DFT results

Formula, Symmetry, Case, expt., Theory, Atomic volume [Å³/atom]
PdNi3Si2, P-3m1, -, -, PET-OMat-S (machine-learned potential), 11.9
CuPt-ordered InGaSb2, R3m, at 8 GPa, -, DFT-PBE, 29.3
LiIn, Pm-3m, -, LiIn (Fd-3m): volume 19.53 Å³/atom (diffraction), MACE-MPA-0 (machine-learned potential), 19.5
Hf2TiCN2, Imm2, -, -, SevenNet-0 (machine-learned potential), 11.3
AuScO2, P6_3/mmc, -1.5% (0001) biaxial strain, -, revPBE, 14.2
HfZrTi2O8, Pmm2, -, -, PET-OMat-S (machine-learned potential), 10.8
cubic tetranickel nitride, -, -, -, DFT (LDA), 9.6
Pb2ZrSnO6, Imm2, -, -, PET-OMAD-S (machine-learned potential), 14.1